AlN (space group F-43m, No. 216), (110)-oriented surface, 4.6 Å film by PBE => calculated smallest direct gap 2.121 eV; vs experiment: AlN (F-43m): smallest direct gap = 5.93 eV (film, spectroscopic ellipsometry)
SnGe7SSe5Te2 (space group Pm, No. 6) by optB88-vdW => orientationally averaged effective hole mass (harmonic average) 0.468 m_e, Ge8SSe5Te2–Sn8SSe5Te2 mixing energy (Pm endmembers as reference) 1.997 meV per atom
L11 PtCo, (11-20)-oriented surface, 8.1 Å film by PBE => net magnetization 1.2 μB/atom
GeSiO4 (space group Cmmm), N substituting for O (next to 2 Ge and 1 Si), 1 in 16 by r2SCAN => substitution energy 4.5 eV
WMo2 (space group Cmcm, No. 63), (001)-oriented surface, 8.9 Å film by LDA (remark: doubtful: it includes the strain energy of another functional's geometry) => specific surface energy 3.5 J/m2
Y3ScIn2N6 (space group Pmmm, No. 47) by PBEsol => v_L (polycrystal) 7.096 km s⁻¹, transverse acoustic velocity v_T in polycrystalline form 4.218 km s⁻¹, Debye temperature from elastic constants 586.8 K
Fe3Si (space group Fm-3m, No. 225) by PBE => density of states N(E) averaged over approximately E_F ± 0.4 eV 0.808 states/eV per atom, spin polarisation in the vicinity of the Fermi level 31.51 %, maximum local spin moment 2.424 Bohr magnetons; vs experiment: ordered moment = 1.2 μB (for Fe)
In2AlGaSe2Te2 (space group Pm, No. 6), 2D form, 2 layers by r2SCAN+D3(BJ) => effective mass of electrons 0.23 m_e
LaFeSi (space group P4/nmm) by LDA => density of states N(E) averaged over approximately E_F ± 0.2 eV 0.896 states/eV per atom
InGaAl2P4 (space group P3m1), neutral P vacancy (next to 3 Al and 1 Ga), 32-atom cell by PBEsol (remark: doubtful: the moment doesn't fit the electron count, so bands are partly filled on this k-mesh) => net magnetic moment of the simulation cell (spin only) 0.668 Bohr magnetons, maximum local spin moment 0.041 Bohr magnetons
In3NPAs (space group Cm, No. 8), (010)-oriented surface, 4.0 Å film by r2SCAN => ionization energy 5.5 eV
HfZr2TiO8 (space group I-4, No. 82) by PBEsol => cell volume per atom 11 Å³/atom
Fe2Co3Ni3 (space group P-4m2, No. 115) by PET-OMat-S (machine-learned potential) => bulk elastic modulus 175 GPa
Al4As3Sb (space group R3m, No. 160), P substitutional on As (P_As) (site 2 of 3), 1 in 12 by HSE03 => calculated widest DOS gap near the Fermi level E_F 1.143 eV, calculated energy gap between occupied and unoccupied states 1.143 eV
PdNiGeSi, (010)-oriented film, about 12 Å thick (on the ordered crystal's own axes), with Ta for the outermost Ge by PBE => net magnetization 0.1 μB/atom
TaSn3Se8 (space group P2/m), sheet, 1 layer by r2SCAN+rVV10 => work function φ 5.4 eV
PdNi5 (space group P2/m) by MACE-MPA-0 (machine-learned potential) => bulk elastic modulus 203 GPa
InGaAsSb (space group R3m, No. 160), neutral Ga-on-In antisite (Ga_In), 28-atom cell by PBE => average outward displacement of the defect's nearest neighbors -0.125 Å, maximum host-atom displacement 0.127 Å
KYS2 (space group R-3m, No. 166), (11-20)-oriented surface, 4.1 Å film by r2SCAN+D3(BJ) => electron affinity 2.0 eV
CrSi2 (space group P6422, No. 181), (0001)-oriented surface, 8.4 Å film by PBEsol => work function φ 4.3 eV; vs experiment: CrSi2 (P6222): work function = 3.7 eV
Ge3Si (space group P-4m2), neutral Si vacancy, 32-atom cell, Ge-rich by PET-OMat-S (machine-learned potential) => E_form 2.5 eV
HfZrO4 (space group P21, No. 4), (100)-oriented surface, 10.2 Å film by PBE => specific surface energy 1.5 J/m2
Ta6AuSb (space group Pm-3, No. 200) by AM05 (remark: doubtful) => density of states N(E) averaged over approximately E_F ± 0.4 eV 1.075 states/eV per atom
Th2Co17 (space group R-3m), neutral Co vacancy (site 4 of 4), 38-atom cell by PBEsol => density of states N(E) averaged over approximately E_F ± 0.4 eV 1.250 states/eV per atom, spin polarisation in the vicinity of the Fermi level -57.83 %, net magnetic moment of the simulation cell (spin only) 44.9 Bohr magnetons, maximum local spin moment 1.633 Bohr magnetons